DFT results

* ordered GaAl0.5In0.5O3 (#146): PET-MAD-S 1.6 (machine-learned potential) volume 10.0 Å³ per atom
* BaLaBi (#139): MACE-MPA-0 (machine-learned potential) volume 39.9 Å³ per atom
* Pt3Ga2Sn2 (#8): LDA density of states within about 0.2 eV of the Fermi level 0.410 states/eV per atom
* HfWTi2O8 (#65), -3% uniaxial strain along [100], other dimensions held: HSEsol largest spin moment on one atom 0.558 μB
* HfZr4VN6 (Pm): PBEsol density of states within about 0.4 eV of the Fermi level 0.401 states/eV per atom, spin polarisation near the Fermi level 8.87 %, largest spin moment on one atom 0.859 μB
* MgZn3O4 (Pm): PW91 (remark: doubtful: it includes the strain energy of another functional's geometry) formation energy -1.78 eV per atom
* ordered Sn0.5Si0.5O2 (#44), at 7.5 GPa: HSE06 calculated band gap 4.69 eV
* Ti4CN3 (#65), +3.6% uniaxial strain along [001]: r2SCAN density of states within about 0.2 eV of the Fermi level 0.381 states/eV per atom
* CoPd3Ge2Si2 (#6): MACE-MPA-0 (machine-learned potential) lowest optical phonon at the zone centre (negative if imaginary) 82.79 cm⁻¹
* Au2WS4 (#111), -1.5% uniaxial strain along [110]: PBE+D3(BJ) energy relative to the unstrained cell 0.788 meV/atom, uniaxial stress, positive in tension -0.666 GPa
* WReS3Te (#156): r2SCAN+rVV10 magnetic moment 0.12 μB per atom
* Y3InGa3AlN8 (Pm), +2% uniaxial strain along [001]: PBE lattice constant a 5.965 Å, lattice constant b 3.465 Å, lattice constant c 11.30 Å, density 5.188 g/cm³, mean distance to the nearest neighbour 2.035 Å, shortest distance from In to its first shell of neighbours 2.137 Å
* cubic scandium nitride, +1.5% biaxial strain in the (001) plane: PBEsol (remark: without LO-TO splitting) highest zone-center phonon 334 cm⁻¹; vs lab value: ScN (Fm-3m): highest zone-centre phonon = 340.7 cm⁻¹ (film, spectroscopic ellipsometry)
* MnFePt3Ni3 (#115), -3% biaxial strain in the (001) plane: PBE magnetic moment 1.21 μB per atom
* HfWCSi (#160), +1.6% biaxial strain in the (0001) plane, other dimensions held: r2SCAN density of states within about 0.2 eV of the Fermi level 0.214 states/eV per atom, mean Fermi velocity 3.587 10⁵ m/s, energy relative to the unstrained cell 9.322 meV/atom, mean in-plane stress, positive in tension 6.542 GPa
* NbAs (niobium arsenide) (#109), -3% biaxial strain in the (100) plane: PET-OMat-S (machine-learned potential) volume 17.3 Å³ per atom; vs lab value: unstrained NbAs (I41md): volume = 17.39 Å³/atom (diffraction)
* Ta4C5 (I4/m), -1% biaxial strain in the (001) plane: SevenNet-l3i5 (machine-learned potential) energy relative to the unstrained cell 4.330 meV/atom, mean in-plane stress, positive in tension -5.827 GPa
* Pd (Fm-3m): LDA density of states at the Fermi level 2.428 states/eV per atom, mean Fermi velocity 2.689 10⁵ m/s
* Zn3SeTe2 (#156), +2% biaxial strain in the (0001) plane, other dimensions held: r2SCAN electron effective mass 0.13 electron masses
* WMoN2 (P3m1), P3m1 order with 6% unlike pairs: r2SCAN lattice constant a 2.848 Å, lattice constant c 23.02 Å, density 12.64 g/cm³, mean distance to the nearest neighbour 2.159 Å
* Ba3CaTa2O9 (P-3m1): LDA (remark: doubtful: it includes the strain energy of another functional's geometry) formation energy -3.42 eV per atom
* KScSn2O6 (Amm2): LDA hole mass (harmonic mean over directions) 1.633 m_e
* MnZnO2 (#26): rigid-ion Morse (force field) (remark: without LO-TO splitting) highest zone-center phonon 621 cm⁻¹
* FeSi-type RuSi (P213): SevenNet-0 (machine-learned potential) volume 13.0 Å³ per atom
* PbO (lead(II) oxide) (#186): LDA (remark: doubtful: it includes the strain energy of another functional's geometry) energy relative to the Cmce structure 171.9 meV/atom
* Co7PtPd6 (#123): MACE-MPA-0 (machine-learned potential) elastic constant C44 121.6 GPa, Poisson's ratio (Hill average) 0.288, longitudinal speed of sound in a polycrystal 5.275 km/s, transverse speed of sound in a polycrystal 2.879 km/s, elastic Debye temperature 402.2 K
* ordered HgSe0.5Te0.5 (#115): Stillinger-Weber (force field) bulk modulus 46 GPa
* CsLuC2O6 (#15), +2% uniaxial strain along [100]: PBE (remark: doubtful) hole mass (harmonic mean over directions) 2.977 m_e
* Sn2Si4C5Ge (#8): r2SCAN lattice constant a 12.64 Å, lattice constant b 3.342 Å, lattice constant c 8.066 Å, density 4.891 g/cm³, mean distance to the nearest neighbour 1.963 Å, β of the conventional cell 105.9 °
* CaSc2NbO6 (#155), at 3 GPa: PBE volume 12.4 Å³ per atom
* ReMn3Ru2Si3 (#38): PBE lattice constant a 3.117 Å, lattice constant b 11.66 Å, lattice constant c 6.693 Å
* ordered Ga0.5Sc0.5N (#156), on the lattice of GaAlN2: GW (G0W0 from PBE) calculated smallest direct gap 4.392 eV